ordered Mo0.25W0.75Te2 in Cc by HSE06+D3(BJ) (remark: doubtful: it includes the strain energy of another functional's geometry) => enthalpy of formation -0.15 eV/atom
TiCrAs in P-62m by PBEsol+SOC => D(E) averaged from about 0.2 eV below to about 0.2 eV above EF 0.623 states/eV per atom
AuAlSiSe4 in I-4 by PBEsol => enthalpy of formation -0.45 eV/atom
CdTe in P42/mnm by MVS => electron effective mass m* 0.18 m_0; vs expt.: CdTe (zincblende, F-43m): electron mass 0.11 m_e (300 K)
Nb2MnIr2NiAl2 in P-4m2 by RPA@r2SCAN (remark: doubtful: it includes the strain energy of another functional's geometry) => enthalpy of formation -0.56 eV/atom
ordered Hf0.5Ti0.5Ag5 in I4/mmm, +1% uniaxial strain along [001] by r2SCAN => a-axis length 4.122 Å, lattice constant c 24.82 Å, calculated density 10.28 g/cm³, avg. NN distance rNN 2.903 Å, shortest center-to-vertex distance in the Ag coordination polyhedron 2.893 Å, maximum distance from Ag to its first-shell neighbors 2.953 Å
ordered AgSbSe0.5S2.5 in Cm, at 6 GPa by r2SCAN => D(E) averaged from about 0.2 eV below to about 0.2 eV above EF 0.500 states/eV per atom
Ni6CuAgIn4 in I4/mmm by r2SCAN => calculated density 9.600 g/cm³, avg. NN distance rNN 2.624 Å, a-axis length 4.433 Å, average In-site bond length (8 nearest neighbors) 2.673 Å
ZrFeCo4 in F-43m, -1.2% biaxial strain in the (001) plane by EAM (force field) => average volume per atom 12.4 Å^3/atom
BeZnSe2 in Pmc21 by revPBE0 => computed lowest direct bandgap 4.211 eV
ordered Cd0.25Zn0.5Hg0.25S in I-4, on the lattice of CdZn2HgSe4 by PBEsol => reciprocal of the direction-averaged inverse hole effective mass 0.201 m_0
cubic Heusler Mn3Ga, +3% biaxial strain in the (111) plane, other dimensions held by r2SCAN (remark: doubtful) => E_strain 17.16 meV per atom, average in-plane stress (σxx + σyy)/2 (tensile > 0) 6.488 GPa
BaTa2O6 in C2/m by MACE-MPA-0 (machine-learned potential) => enthalpy of formation -3.15 eV/atom
Tl3AsS3 in R3m, -1.6% biaxial strain in the (0001) plane by LAK => average volume per atom 29.8 Å^3/atom; vs expt.: unstrained Tl3AsS3 (R3m): volume 26.41 Å³/atom (diffraction)
AgRu in R-3m by HSE06 (remark: doubtful: it includes the strain energy of another functional's geometry) => enthalpy of formation 0.69 eV/atom
Pd4ZnAg2 in Immm by PBEsol+DMFT => maximum long-time d-shell magnetic moment in the paramagnetic phase 0.016 Bohr magnetons, maximum short-time (τ = 0) d-shell moment 0.563 Bohr magnetons, ratio of the quasiparticle effective mass to the band mass 1.015